First-principles data

TiO₂ (titanium dioxide) (P6₃/mmc) / DFT-PBEsol / cell volume per atom 24.3 A^3/atom; vs lab value: TiO2 (P42/mnm): volume = 10.40 Å³/atom (diffraction)
WAl2 (P6422), at 4 GPa / LAK / electronic DOS in a window of about ±0.2 eV centered on the Fermi energy 0.681 states/eV per atom
MAX-phase GaTi₂N, +2.25% uniaxial strain along [0001] / DFT (LDA) / electronic DOS in a window of about ±0.2 eV centered on the Fermi energy 0.415 states/eV per atom
NiCoSrP₂ (F222), F222 order / DFT-r2SCAN / heat of formation -0.86 eV atom⁻¹
AgAuCl₄ (silver tetrachloroaurate) (C2/m), +4.5% uniaxial strain along [001], other dimensions held / GW (G₀W₀@PBE) / calculated minimum direct band gap 3.114 eV
AsP₃ (R3m), -2.25% biaxial strain in the (0001) plane, other dimensions held / rev-vdW-DF2 / power reflection coefficient at 589 nm 42.87 % / index of refraction at 589 nm 4.412 / optical extinction coefficient at a wavelength of 589 nm 1.265 / index of refraction at 193 nm 1.178 / optical extinction coefficient at a wavelength of 193 nm 2.702
Fe3Co2 (P-3m1), -1.5% biaxial strain in the (0001) plane / DFT-PBEsol / electronic DOS in a window of about ±0.2 eV centered on the Fermi energy 0.674 states/eV per atom / spin polarisation near the Fermi level -51.11 % / largest on-site spin moment 2.709 Bohr magnetons / E_strained − E_unstrained 6.107 meV per atom / average in-plane stress (tensile positive) -5.246 GPa
In₂Ni₁₂VNb (I4/mmm) / DFT-PBEsol / cell volume per atom 11.9 A^3/atom